Calculated properties

CNTi4 (Pmma), 2 + 2 superlattice by DFT (PBEsol) -> average volume per atom 12.7 Å³ per atom
Mo3S2Se4Te2W (Pm), 2 + 2 superlattice by rev-vdW-DF2 -> average volume per atom 21.3 Å³ per atom
Ti6SnGeN2 (Amm2), 1 + 1 superlattice by DFT (PBEsol) -> average volume per atom 13.8 Å³ per atom
NiAs-type magnesium telluride by DFT (LDA) -> average volume per atom 25.0 Å³ per atom; vs experiment: MgTe (P63mc): volume 32.42 Å³/atom (diffraction)
CaGeMgN4Si (I-4), 1 + 1 superlattice by DFT (r2SCAN) -> average volume per atom 11.8 Å³ per atom
AlB2-type titanium diboride (P6/mmm) by AM05 -> average volume per atom 8.4 Å³ per atom; vs experiment: volume 8.55 Å³/atom (diffraction)
rubidium lanthanum sulfide (RbLaS2) (R-3m) by PET-OMat-S (machine-learned potential) -> average volume per atom 31.1 Å³ per atom; vs experiment: volume 30.54 Å³/atom (293 K, diffraction)
AgAl2CuSe2Te2 (C2) by DFT (r2SCAN) -> average volume per atom 25.9 Å³ per atom
V-Au compound VAu2 (Immm) by SevenNet-l3i5 (machine-learned potential) (remark: doubtful: it relaxed to a cell whose proportions differ from the given one's by over 8%) -> average volume per atom 16.9 Å³ per atom; vs experiment: VAu2 (Cmcm): volume 15.93 Å³/atom (diffraction)
Ta-W-Co-Cu compound TaWCo8Cu2 (P-4m2), 1 + 1 superlattice by DFT (r2SCAN) (remark: doubtful: a missing or small moment may come from starting with too little spin, or none) -> average volume per atom 11.4 Å³ per atom
Co4Fe (R-3m) by DFT (PBEsol) -> average volume per atom 10.6 Å³ per atom
Sn3Te (P4/mmm) by DFT (PBEsol) -> average volume per atom 29.2 Å³ per atom
Ti2HfTaC2N2 (C2/m), 2 + 2 superlattice by PET-OMAD-S (machine-learned potential) -> average volume per atom 10.5 Å³ per atom
Pu-Ga compound PuGa2 (P6/mmm) by PET-OMat-S (machine-learned potential) -> average volume per atom 20.4 Å³ per atom
La2CoNi (P-6m2), 4 + 4 superlattice by MACE-MPA-0 (machine-learned potential) -> average volume per atom 22.9 Å³ per atom
barium copper arsenide (BaCuAs) (P6_3/mmc) by DFT (r2SCAN) -> average volume per atom 25.1 Å³ per atom
HgIn4SSeTe (P2/m), 1 + 1 superlattice by DFT (PBEsol) -> average volume per atom 25.2 Å³ per atom
Pt2S2Se6SnZr (Pm), 2 + 2 superlattice by r²SCAN+D3(BJ) -> average volume per atom 22.9 Å³ per atom
AlGaTe2 (P4/nmm), 2 + 2 superlattice by DFT (PBEsol) -> average volume per atom 24.4 Å³ per atom
niobium iridium platinum silicide (Nb2IrPtSi2) (P2_1/c), 2 + 2 superlattice by HSE12 -> average volume per atom 14.7 Å³ per atom
Co2MoNb2Ti2W (P4mm), 1 + 1 superlattice by DFT (r2SCAN) -> average volume per atom 15.0 Å³ per atom
BiSeTe (C2/m) by DFT (PBEsol) -> average volume per atom 31.3 Å³ per atom
B2C2LiNa (P-6m2), 2 + 2 superlattice by SevenNet-l3i5 (machine-learned potential) -> average volume per atom 8.6 Å³ per atom
Ni-Ga-Sn-Al compound Ni2GaSnAl (P2/c), 2 + 2 superlattice by r²SCAN+rVV10 -> average volume per atom 14.8 Å³ per atom